the RPA on formation and cohesion (on r2SCAN's orbitals) gives TiSnO4 in Cmmm a cohesive energy by the RPA of 5.50 eV per atom. DFT (r2SCAN) predicts that Rb2CuVS4 in Fddd has a formation energy of -1.22 eV per atom. DFT (r2SCAN) gives CaGaAs in Pnma a density of 4.38 g/cm³, an energy above competing phases of 22 meV/atom, a cohesive energy of 3.53 eV/atom and a states at Fermi level of 0.08 per eV per atom. DFT (r2SCAN) gives Mn2Sn in P63/mmc a magnetic moment of 0.00 μB per atom. Experimentally, it has a saturation moment per atom of 0.9 μB. r2SCAN+rVV10 predicts that CaTh3N4 in Cmmm has a formation energy of -1.72 eV per atom. GW (G0W0 from HSE06) gives Zn5Se4S in R3m a calculated band gap of 3.00 eV. In the lab, ZnS0.2Se0.8 (P63mc) shows a band gap of 2.84 eV (nanostructure, UV-vis absorption edge). DFT (r2SCAN) predicts that a (110)-oriented surface of L21 Ni2TaAl (no spin) has a work function of 4.48 eV. AFQMC on cohesion (with the RPA's size correction) predicts that Cu2Al2SeS3 in C2 has a cohesive energy by AFQMC of 4.236 eV per atom and a share of the cohesive energy that comes from correlation of 39 %. DFT (r2SCAN) gives Mn2FeSbO6 in Pc a volume of 10.8 Å³ per atom. hybrid DFT (HSE06) gives defect chalcopyrite HgGa2S4 in I-4 a calculated least direct gap of 2.66 eV. Experiment gives it a smallest direct gap of 2.85 eV (single crystal, 300 K, approximate, onset of direct transitions, Schottky barrier photosensitivity spectrum). DFT (r2SCAN) predicts that Ni3FeS4 in P-43m has a mean voltage with Li down to 0.05 V of 1.83 V, a capacity for Li down to 0.05 V of 595 mAh/g and a change of volume with Li down to 0.05 V of 66 %. DFT (r2SCAN) predicts that AlSiCN in Pmn21 has a magnetic moment of 0.00 μB per atom. r2SCAN+rVV10 predicts that BiTe in P-3m1 has a magnetic moment of 0.00 μB per atom. r2SCAN+U predicts that Tl2Fe(SO4)2·6H2O in P21/c has a formation energy of -1.30 eV per atom. hybrid DFT (HSE06) gives Ca4AsCl5 in Cmmm a calculated band gap of 2.80 eV. DFT (r2SCAN) predicts that a (0001)-oriented surface of Fe4AlSi3 in R3 has a surface energy of 2.30 J/m².